DFT results

Task: estimate the DFT (PBEsol) result for Ca₄As₂ClI in R3̄m.
Answer: calculated smallest direct gap 1.605 eV

Task: estimate the DFT (PBEsol) result for CaMg₂AsP in P3m1 ((3,3) superlattice).
Answer: calculated band gap 1.2 eV

Q: What does rev-vdW-DF2 give for MoCu₂ in Cmcm (same cell size and shape as TiCu₂)?
A: The density of states within about 0.4 eV of the Fermi level is 0.843 states/eV per atom.

Q: What does DFT (PBEsol) give for ordered In₀.₆₂₅Al₀.₃₇₅P in R3m?
A: The elastic constant C13 is 41.47 GPa, the elastic constant C33 is 140.0 GPa, the elastic constant C44 is 31.64 GPa, the Poisson's ratio (Hill average) is 0.288, the Vickers hardness (empirical estimate) is 5.466 GPa and the longitudinal speed of sound in a polycrystal is 5.518 km/s.

Q: What does LAK give for KNaTl₂I₄ in P2/m (+3% [100] uniaxial strain)?
A: The calculated band gap is 3.2 eV.

Q: What does r2SCAN meta-GGA give for AsPO₄ in Cmcm?
A: The hole mass (harmonic mean over directions) is 0.738 m_e.

Task: estimate the rev-vdW-DF2 result for HfSnSe2Te2 in C2/m.
Answer: lowest optical phonon at the zone centre (negative if imaginary) 34.11 cm⁻¹

Q: What does PET-OMAD-S (machine-learned potential) give for Zr₃V₃N₄ in R32 (remark: without LO-TO splitting)?
A: The highest zone-center phonon frequency is 694 cm⁻¹.

In experiments on unstrained Ta2O5 (phase not stated), the electronic permittivity is 4.8 and the refractive index is 2.24 (single crystal, at 514.5 nm).
Task: estimate the r2SCAN meta-GGA result for B-Ta₂O₅ (-0.5% (001) biaxial strain).
Answer: lowest optical phonon at the zone centre (negative if imaginary) 84.90 cm⁻¹, mean electronic relative permittivity 5.128 and long-wavelength refractive index (mean over directions) 2.264

Q: What does HSE06 hybrid DFT give for Cs₂MoCl₅ in P4/mmm (remark: not the ground state)?
A: The formation energy is -1.7 eV per atom.

Q: What does rMS-RPBEl give for W₂TaSi₆ in Fmmm?
A: The density of states within about 0.2 eV of the Fermi level is 0.257 states/eV per atom.

Task: estimate the PET-OMat-S (machine-learned potential) result for Mg₂Hg₂S₃Te in Cmmm (remark: without LO-TO splitting).
Answer: highest zone-center phonon frequency 218 cm⁻¹

Task: estimate the HSE06 hybrid DFT result for MgRuPdIn in F4̄3m (remark: without LO-TO splitting).
Answer: highest zone-center phonon frequency 278 cm⁻¹

Task: estimate the DFT (PBEsol) result for Sr4Au4As3P in Imm2 (-0.5% biaxial strain in the (001) plane).
Answer: volume 25 Å³ per atom

Task: estimate the PET-OMat-S (machine-learned potential) result for RbLiSe in P4/nmm (same cell size and shape as KLiSe).
Answer: shear modulus (Hill average) 15.25 GPa, Young's modulus (Hill average) 39.35 GPa, elastic constant C11 53.63 GPa, elastic constant C12 18.84 GPa, elastic constant C13 21.81 GPa and elastic constant C33 48.91 GPa

Task: estimate the SevenNet-0 (machine-learned potential) result for Mg₂Pd₃As in R3̄m.
Answer: volume 17 Å³ per atom

Q: What does PET-MAD-S 1.6+D3(BJ) (machine-learned potential) give for LaHI₂ in R3m?
A: The volume is 30 Å³ per atom.

Task: estimate the r2SCAN meta-GGA result for Ta₂Ti₂GeSi in P4mm.
Answer: lowest optical phonon at the zone centre (negative if imaginary) 75.90 cm⁻¹

Q: What does rev-vdW-DF2 give for CaPd2PSb in I4mm?
A: The density of states within about 0.2 eV of the Fermi level is 0.378 states/eV per atom.

Q: What does HSE06 hybrid DFT give for GaAlB₂N₄ in Pm?
A: The calculated smallest direct gap is 5.564 eV and the hole mass (harmonic mean over directions) is 0.744 m_e.

In experiments on TiPt3 (P-3m1), the volume is 14.61 Å³/atom (diffraction).
Q: What does r2SCAN+rVV10 give for TiPt₃ in I4/mmm?
A: The volume is 15 Å³ per atom.

Task: estimate the HSE06 hybrid DFT result for Nb₂Rh₂BiSb in P4̄m2.
Answer: net magnetic moment 0.3 μB per atom

Q: What does HSE06 hybrid DFT give for TeSe₂ in Fdd2?
A: The calculated smallest direct gap is 1.240 eV.

Task: estimate the DFT (PBEsol) result for Ba₂OsBiO₆ in R3̄ (+0.75% [11̄00] uniaxial strain) (remark: not the ground state).
Answer: net magnetic moment 0.3 μB per atom

Q: What does DFT (PBEsol) give for Ca2Co4B4ON in Cmmm (remark: without LO-TO splitting)?
A: The highest zone-center phonon frequency is 1202 cm⁻¹.

Task: estimate the PBEsol+U result for Cs₂PuBr₆ in P3̄m1.
Answer: net magnetic moment 0.4 μB per atom

Task: estimate the rev-vdW-DF2 result for HfSnS₄ in P3m1 (+4.5% [11̄00] uniaxial strain).
Answer: energy relative to the unstrained cell 16.80 meV/atom and uniaxial stress, positive in tension 5.181 GPa

Task: estimate the DFT (PBEsol) result for Sc2Al2GeO8 in C2/m.
Answer: volume 10 Å³ per atom

Q: What does HSE06 hybrid DFT give for K2CdCl2Br2 in I4/mmm?
A: The calculated smallest direct gap is 4.226 eV, the shear modulus (Hill average) is 8.19 GPa, the Young's modulus (Hill average) is 21.55 GPa, the elastic constant C11 is 37.72 GPa, the elastic constant C12 is 9.11 GPa and the elastic constant C13 is 12.08 GPa.

Task: estimate the MACE-MPA-0 (machine-learned potential) result for Zn₈PdPt in P4/m.
Answer: formation energy -0.3 eV per atom

Task: estimate the HSE06 hybrid DFT result for CsKMg₂Sb₂ in P4mm.
Answer: calculated band gap 1.6 eV

Task: estimate the M06 result for Al₂CO in R3̄m.
Answer: calculated band gap 2.7 eV